Calculated properties

WCr7N8 in P3m1 by DFT-PBEsol -> density ρ 8.367 g/cm3, average nearest-neighbor distance ⟨d_NN⟩ 1.989 Å, a-axis lattice constant 5.407 Å, lattice parameter c 5.172 Å, average nearest-neighbor distance at the 6-coordinate Cr site 2.024 Å
ScSi₂NbO₈ in I4̄m2, #119 by DFT-PBE -> density ρ 4.184 g/cm3, average nearest-neighbor distance ⟨d_NN⟩ 1.714 Å, a-axis lattice constant 6.549 Å, lattice parameter c 5.959 Å, average nearest-neighbor distance at the 8-coordinate Sc site 2.212 Å
face-centered cubic Ta by DFT-PBEsol -> density ρ 16.52 g/cm3, average nearest-neighbor distance ⟨d_NN⟩ 2.952 Å, a-axis lattice constant 4.174 Å, minimum distance from Ta to any other atom 2.952 Å; vs measured: Ta (Im-3m): density = 16600 kg/m³, or 16.6 g/cm³ (at STP)
W2MoReS8 in Pmm2 by r2SCAN+rVV10 -> density ρ 6.943 g/cm3, average nearest-neighbor distance ⟨d_NN⟩ 2.396 Å, a-axis lattice constant 3.168 Å, b lattice parameter 12.42 Å, lattice parameter c 5.510 Å, average nearest-neighbor distance at the 3-coordinate S site 2.406 Å
HfPd₄AuZn₂ in R3̄m, #166 by DFT-PBE -> density ρ 12.00 g/cm3, average nearest-neighbor distance ⟨d_NN⟩ 2.705 Å, a-axis lattice constant 4.491 Å, lattice parameter c 22.14 Å, average nearest-neighbor distance at the 8-coordinate Hf site 2.720 Å
Ta₆VC₇ in Immm, #71 by DFT (r2SCAN) -> density ρ 13.34 g/cm3, average nearest-neighbor distance ⟨d_NN⟩ 2.199 Å, a-axis lattice constant 3.129 Å, b lattice parameter 4.435 Å, lattice parameter c 21.89 Å, average nearest-neighbor distance at the 6-coordinate V site 2.187 Å
HfVSn₂S₈ in C2/m, #12 by DFT-PBEsol -> density ρ 4.586 g/cm3, average nearest-neighbor distance ⟨d_NN⟩ 2.449 Å, a-axis lattice constant 12.24 Å, b lattice parameter 7.341 Å, lattice parameter c 6.936 Å, β angle of the conventional unit cell 122.8 °
HfVMoC₂ in R3m, #160 by DFT-PBE -> density ρ 9.547 g/cm3, average nearest-neighbor distance ⟨d_NN⟩ 2.132 Å, a-axis lattice constant 3.119 Å, lattice parameter c 21.64 Å, average nearest-neighbor distance at the 3-coordinate Hf site 2.214 Å
Mg2SbBr in R3m by PBE+D3(BJ) -> density ρ 3.295 g/cm3, average nearest-neighbor distance ⟨d_NN⟩ 2.722 Å, a-axis lattice constant 4.691 Å, lattice parameter c 19.86 Å, average nearest-neighbor distance at the 4-coordinate Sb site 2.704 Å
ReMoS₂Se₂ in P3m1, #156 by PBE+D3(BJ) -> density ρ 7.718 g/cm3, average nearest-neighbor distance ⟨d_NN⟩ 2.437 Å, a-axis lattice constant 3.181 Å, lattice parameter c 12.38 Å, average nearest-neighbor distance at the 6-coordinate Re site 2.470 Å
HfZrO₄ in Pmma, #51 by DFT-PBEsol -> density ρ 4.465 g/cm3, average nearest-neighbor distance ⟨d_NN⟩ 1.984 Å, a-axis lattice constant 6.455 Å, b lattice parameter 3.987 Å, lattice parameter c 9.647 Å, average nearest-neighbor distance at the 5-coordinate Zr site 2.036 Å
Nb₂N₃ in P3̄m1, #164 by DFT-PBEsol -> density ρ 7.371 g/cm3, average nearest-neighbor distance ⟨d_NN⟩ 1.846 Å, a-axis lattice constant 3.006 Å, lattice parameter c 6.557 Å, average nearest-neighbor distance at the 6-coordinate Nb site 2.166 Å
Sc₄Al₃N₇ in Cm, #8 by DFT-PBEsol -> density ρ 4.224 g/cm3, average nearest-neighbor distance ⟨d_NN⟩ 2.079 Å, a-axis lattice constant 9.604 Å, b lattice parameter 4.365 Å, lattice parameter c 6.797 Å, β angle of the conventional unit cell 98.15 °
MnFe₆Pt in P4/mmm, #123 by DFT-PBEsol (remark: doubtful) -> density ρ 10.81 g/cm3, average nearest-neighbor distance ⟨d_NN⟩ 2.470 Å, a-axis lattice constant 3.534 Å, lattice parameter c 7.195 Å, average nearest-neighbor distance at the 12-coordinate Fe site 2.514 Å
Mo₂TiVO₈ in Pmmm, #47 by DFT-PBE -> density ρ 5.349 g/cm3, average nearest-neighbor distance ⟨d_NN⟩ 1.971 Å, a-axis lattice constant 2.887 Å, b lattice parameter 6.620 Å, lattice parameter c 6.802 Å, average nearest-neighbor distance at the 6-coordinate Mo site 2.008 Å
AuCu3As2 in P-4m2 by DFT (LDA) -> density ρ 10.10 g/cm3, average nearest-neighbor distance ⟨d_NN⟩ 2.456 Å, a-axis lattice constant 3.827 Å, lattice parameter c 6.033 Å, average nearest-neighbor distance at the 12-coordinate Au site 2.667 Å
BaHfH₆ in C2/m, #12 by DFT (LDA) -> density ρ 7.388 g/cm3, average nearest-neighbor distance ⟨d_NN⟩ 2.029 Å, a-axis lattice constant 6.810 Å, b lattice parameter 3.353 Å, lattice parameter c 7.169 Å, β angle of the conventional unit cell 117.9 °
NiAgCu in P3m1 by DFT-PBEsol -> density ρ 9.888 g/cm3, average nearest-neighbor distance ⟨d_NN⟩ 2.519 Å, a-axis lattice constant 2.654 Å, lattice parameter c 6.335 Å, average nearest-neighbor distance at the 12-coordinate Ni site 2.609 Å
MnZnTe2 in P-4m2 by DFT (LDA) (remark: not the ground state) -> density ρ 5.591 g/cm3, average nearest-neighbor distance ⟨d_NN⟩ 2.620 Å, a-axis lattice constant 4.272 Å, lattice parameter c 6.111 Å, minimum distance from Zn to any other atom 2.614 Å
B₂NSb in P6̄m2, #187 by rev-vdW-DF2 -> density ρ 4.161 g/cm3, average nearest-neighbor distance ⟨d_NN⟩ 1.944 Å, a-axis lattice constant 3.367 Å, average nearest-neighbor distance at the 3-coordinate Sb site 1.944 Å
VN in P6₃/mmc, #194 by DFT (r2SCAN) -> density ρ 6.255 g/cm3, average nearest-neighbor distance ⟨d_NN⟩ 2.063 Å, a-axis lattice constant 2.749 Å, lattice parameter c 5.268 Å, average nearest-neighbor distance at the 6-coordinate V site 2.063 Å; vs measured: VN (cubic, Fm-3m): density = 6.11 g/cm³
Li2MnV3O8 in R-3m, at 2 GPa by DFT-PBE -> density ρ 4.162 g/cm3, average nearest-neighbor distance ⟨d_NN⟩ 1.948 Å, minimum distance from V to any other atom 1.972 Å
CSiO₄ in P3̄m1, #164 by DFT-PBEsol -> density ρ 2.101 g/cm3, average nearest-neighbor distance ⟨d_NN⟩ 1.456 Å, a-axis lattice constant 4.858 Å, lattice parameter c 8.051 Å, average nearest-neighbor distance at the 4-coordinate C site 1.432 Å
NbW in Pm3̄m, #221, pressure: 12 GPa by DFT-PBE -> density ρ 14.17 g/cm3, average nearest-neighbor distance ⟨d_NN⟩ 2.762 Å, minimum distance from W to any other atom 2.762 Å
Ga₃Al₂N₅ in I4̄m2, #119 by DFT-PBE -> density ρ 4.892 g/cm3, average nearest-neighbor distance ⟨d_NN⟩ 1.937 Å, a-axis lattice constant 3.178 Å, lattice parameter c 22.40 Å, average nearest-neighbor distance at the 4-coordinate N site 1.944 Å
CoAl in R3̄m, #166, ferromagnetic (112̄0) planes stacked antiferromagnetically by DFT-PBEsol -> density ρ 6.022 g/cm3, average nearest-neighbor distance ⟨d_NN⟩ 2.462 Å; vs measured: CoAl (B2, Pm-3m): density = 6.14 g/cm³ (from lattice parameters)
GaAlNAs in Pmm2, #25 by DFT-PBE -> density ρ 4.649 g/cm3, average nearest-neighbor distance ⟨d_NN⟩ 2.116 Å, a-axis lattice constant 3.531 Å, b lattice parameter 3.675 Å, lattice parameter c 5.109 Å, average nearest-neighbor distance at the 4-coordinate As site 2.400 Å
CdVN2 in R-3m by DFT-PBE -> density ρ 7.102 g/cm3, average nearest-neighbor distance ⟨d_NN⟩ 2.159 Å, a-axis lattice constant 3.029 Å, lattice parameter c 16.90 Å, average nearest-neighbor distance at the 6-coordinate Cd site 2.460 Å
CdIn₂Te₄ in Fmm2, #42 by DFT (r2SCAN) -> density ρ 5.589 g/cm3, average nearest-neighbor distance ⟨d_NN⟩ 2.827 Å; vs measured: CdIn2Te4 (defect chalcopyrite, I-4): density = 5.9 g/cm³
AlB₅P₆ in P6̄2m, #189 by PBE+D3(BJ) -> density ρ 2.264 g/cm3, average nearest-neighbor distance ⟨d_NN⟩ 1.895 Å, a-axis lattice constant 5.765 Å, lattice parameter c 6.800 Å, avg. 1NN shell distance (P site) 1.877 Å
PbCu₂O₃ in Cmmm, #65 by DFT (r2SCAN) -> density ρ 7.735 g/cm3, average nearest-neighbor distance ⟨d_NN⟩ 2.027 Å, a-axis lattice constant 3.914 Å, b lattice parameter 11.63 Å, lattice parameter c 3.606 Å, average nearest-neighbor distance at the 4-coordinate Cu site 1.931 Å
beta-NaFeO2-type ZnGeN₂ by DFT-PBE -> density ρ 5.869 g/cm3, average nearest-neighbor distance ⟨d_NN⟩ 1.919 Å, a-axis lattice constant 5.511 Å, b lattice parameter 6.496 Å, lattice parameter c 5.249 Å, average nearest-neighbor distance at the 4-coordinate Ge site 1.882 Å; vs measured: a = 5.467, b = 6.446, c = 5.191 Å (powder XRD, on the paper's own axes)